Simulation summary

monoclinic ordered PbSi0.5Ge0.5O4 (#6) was studied in PW91, where its hole conductivity effective mass (directional harmonic mean) equals 2.895 m₀. hexagonal KBi4O6I (#191) was studied in GGA-PBE (remark: doubtful), where its hole conductivity effective mass (directional harmonic mean) equals 1.492 m₀. orthorhombic Hf2GeN4 (#74) was studied in r²SCAN, where its hole conductivity effective mass (directional harmonic mean) equals 0.580 m₀. Within GGA-PBEsol, tetragonal TlAgAl2F8 (#139) is found to have a hole conductivity effective mass (directional harmonic mean) of 1.210 m₀ and a maximum zone-centre vibrational frequency of the computational cell of 684.6 cm^-1. cubic ordered LiBa0.5Ca0.5H3 (#225) was studied in r²SCAN, where its hole conductivity effective mass (directional harmonic mean) equals 0.369 m₀. Within r²SCAN, Li6VBr8 (Fm-3m) is found to have a hole conductivity effective mass (directional harmonic mean) of 6.346 m₀ and a largest on-site spin moment of 2.661 Bohr magnetons. Within PBE+D3(BJ), trigonal ordered In0.5Ga0.5S (#156) is found to have a hole conductivity effective mass (directional harmonic mean) of 0.302 m₀, an isotropic shear modulus μ (Hill approximation) of 19.19 GPa, an E_Hill of 48.02 GPa, a C11 of 88.59 GPa and a C12 of 27.40 GPa. Within r²SCAN, triclinic ordered Sn0.25Ge0.25Si0.5O2 (#1) (remark: doubtful) is found to have a hole conductivity effective mass (directional harmonic mean) of 1.984 m₀. Within GGA-PBE, cubic ordered AlSb0.75As0.25 (#215) is found to have a hole conductivity effective mass (directional harmonic mean) of 0.166 m₀, an isotropic shear modulus μ (Hill approximation) of 30.85 GPa, an E_Hill of 77.51 GPa, a maximum zone-centre vibrational frequency of the computational cell of 341.6 cm^-1 and an excess enthalpy over a mechanical mixture of F-43m AlSb and F-43m AlAs of 23.81 meV per atom. Within vdW-DF-cx, ScInAl2O6 (R3) (remark: doubtful) is found to have a hole conductivity effective mass (directional harmonic mean) of 1.671 m₀. A two-dimensional (2D) nanosheet of orthorhombic ordered W0.5Mo0.5Se2 (#51) (2 layers) was studied in DFT-LDA, where its hole conductivity effective mass (directional harmonic mean) equals 1.182 m₀. A two-dimensional (2D) nanosheet of Pt3Se2S4 was studied in GGA-PBE (remark: doubtful), where its hole conductivity effective mass (directional harmonic mean) equals 0.817 m₀. A two-dimensional (2D) nanosheet of 2H-WSSe (1 layer) was studied in DFT-LDA, where its hole conductivity effective mass (directional harmonic mean) equals 0.467 m₀. Within PBE+D3(BJ), a two-dimensional (2D) nanosheet of monoclinic ScSbTe3 (#10) (1 layer) is found to have a hole conductivity effective mass (directional harmonic mean) of 0.359 m₀. Within vdW-DF, monoclinic ordered W0.5Mo0.5O3 (#6) (remark: doubtful) is found to have a hole conductivity effective mass (directional harmonic mean) of 1.820 m₀. Within r²SCAN, monoclinic GaAlInP2As (#8) is found to have a hole conductivity effective mass (directional harmonic mean) of 0.235 m₀ and an excess enthalpy over a mechanical mixture of Cm GaAl2P2As and Cm GaIn2P2As of 12.02 meV per atom. Within rev-vdW-DF2, a sheet of HfZrSn2S8 (Pm) (1 layer) is found to have a hole conductivity effective mass (directional harmonic mean) of 0.360 m₀. Within GGA-PBE, monoclinic ordered MgGe0.5Si0.5N2 (#7) is found to have a hole conductivity effective mass (directional harmonic mean) of 1.579 m₀. Within GGA-PBEsol, triclinic ordered RbBSe1.25S1.75 (#1) is found to have a hole conductivity effective mass (directional harmonic mean) of 1.138 m₀ and an excess enthalpy over a mechanical mixture of P21/c RbBSe3 and P21/c RbBS3 of -8.095 meV per atom. A two-dimensional (2D) nanosheet of monoclinic PdSeO3 (#11) (2 layers) was studied in optB88-vdW, where its hole conductivity effective mass (directional harmonic mean) equals 1.785 m₀. Experimentally, WS2 (single layer, P63/mmc) has a hole mass of 0.39 m_e (monolayer, film, 300 K, parabolic fit of ARPES bands). 3R-WS2 (#160) was studied in r2SCAN+D3(BJ), where its hole conductivity effective mass (directional harmonic mean) equals 0.639 m₀. Within GGA-PBEsol, monoclinic Cd2ZnTe3 (#5) is found to have a hole conductivity effective mass (directional harmonic mean) of 0.179 m₀, an isotropic shear modulus μ (Hill approximation) of 16.83 GPa, an E_Hill of 44.78 GPa, a Poisson's ratio (Voigt–Reuss–Hill average) of 0.330, a polycrystalline longitudinal sound velocity of 3.373 km/s and a vt (polycrystal) of 1.698 km/s. Within rVV10, ScSnGeSbSe2S3 (P3m1) is found to have a hole conductivity effective mass (directional harmonic mean) of 0.449 m₀ and an excess enthalpy over a mechanical mixture of P3m1 ScSnGeSbSe5 and P3m1 ScSnGeSbS5 of -11.18 meV per atom. α-V2O5 (Pmmn) was studied in DFT-LDA, where its hole conductivity effective mass (directional harmonic mean) equals 3.068 m₀.